Calculated properties

Compound; Space group; measured; Method; Density of states within about 0.2 eV of the Fermi level [states/eV per atom]; Mean Fermi velocity [10⁵ m/s]; Drude plasma energy (mean over directions) [eV]; Resistivity times mean free path, ρλ (mean over directions) [10⁻¹⁶ Ω m²]
rock-salt zirconium nitride; -; ZrN (Fm-3m): plasma energy 7.66 eV (film, 295 K, Drude-Lorentz fit to published optical spectra); DFT (PBEsol); 0.326; 10.38; 8.936; 6.548
WTaC2; Imm2; -; r2SCAN meta-GGA; 0.555; 3.406; 4.471; 10.12